Simulation summary

According to r2SCAN, orthorhombic manganese iron sulfide MnFe2S4 (Pmn21) has a computed band gap of 1.07 eV.
According to PBE, orthorhombic Ti2Sc3GeSi2 (Cmcm) has a heat of formation of -0.77 eV/atom.
In experiments on Na3AlF6 (P21/c), the volume is 11.75 Å³/atom (diffraction). At the PBE0 level, cryolite (trisodium hexafluoroaluminate) shows an average volume per atom of 11.8 Å³/atom.
At the r2SCAN level, monoclinic RbCaN3H6 (C2/c) shows an average volume per atom of 11.8 Å³/atom.
According to PBE, HfRh (Cmcm) has a net magnetic moment μ of 0.00 μB per atom.
At the r2SCAN level, cubic thallium silver cobalt fluoride Tl2AgCoF6 (Fm-3m) shows a heat of formation of -1.94 eV/atom.
According to r2SCAN, orthorhombic lithium titanyl arsenate (Aem2) has a density of 3.69 g/cm³, an E_compound − E_competing phases of 52 meV atom⁻¹ and an E_coh of 5.20 eV/atom.
According to r2SCAN, trigonal sodium lithium oxide Na5LiO3 (P-3m1) has an average volume per atom of 13.0 Å³/atom.
When ZnSiO3 (phase not stated) is measured, the formation enthalpy is -294.6 kcal/mol (298 K). At the HSE06 level, ilmenite-type zinc metasilicate shows a heat of formation of -2.26 eV/atom.
At the r2SCAN+U level, double perovskite CrSr2SbO6 (C2/m) shows a density of 6.03 g/cm³ and an E_compound − E_competing phases of -49 meV atom⁻¹.
According to r2SCAN, rhombohedral intermetallic WRe2Rh2 (R-3m) (spin-restricted) has a compression modulus of 331 GPa.
At the r2SCAN level, trigonal nickel palladium chloride Ni2PdCl6 (P-3m1) (remark: the magnetic order is undecided) shows a net magnetic moment μ of 0.00 μB per atom.
According to r2SCAN+U+V, CaVF5 (C2/c) (element: V) has a mean Hubbard parameter U from r2SCAN linear-response calculations of 5.53 eV and a metal–ligand ⟨V⟩ (LR, r2SCAN) of 2.26 eV.
At the r2SCAN+rVV10 level, Eu(PF6)Cl (P4/nmm) shows a heat of formation of -3.11 eV/atom.
At the r2SCAN level, cubic ordered CsSr0.5Ca0.5Br3 (Fm-3m) shows a high-frequency dielectric constant ε∞ (r2SCAN) of 2.80.
At the PBE level, rhombohedral lead fluosilicate (R3) shows a net magnetic moment μ of 0.00 μB per atom.
According to r2SCAN+rVV10, monoclinic lead mercury bromide Pb3Hg2Br6 (C2/m) has a computed band gap of 2.11 eV.
In the lab, KVO3 (orthorhombic, Pbcm) shows a formation enthalpy of -1170 kJ/mol. According to r2SCAN, monoclinic potassium vanadium trioxide (C2/m) has a heat of formation of -2.50 eV/atom.
Experimentally, RhTeCl (C2/m) has a highest zone-centre phonon of 252 cm⁻¹ (powder, film, 295 K, far-infrared transmission). At the r2SCAN+rVV10 level, RhTeCl (P63/mmc) (remark: without LO-TO splitting) shows a highest Γ-point phonon frequency of 270 1/cm.
According to r2SCAN, orthorhombic intermetallic KHgCd (Pnma) has a heat of formation of -0.20 eV/atom.
According to r2SCAN, HfSiP2N6 (C2/c) has a net magnetic moment μ of 0.00 μB per atom.
According to r2SCAN, Y2PtTl (Fm-3m) has a heat of formation of -0.79 eV/atom.
According to r2SCAN, tetragonal europium zinc bismuth antimonide EuZnBiSb (I4/mmm) has an average volume per atom of 27.5 Å³/atom.
At the PBE0 level, SrMgHf2O6 (R3) shows a computed Eg^dir of 7.03 eV, a density of 7.37 g/cm³ and an E_compound − E_competing phases of 82 meV atom⁻¹.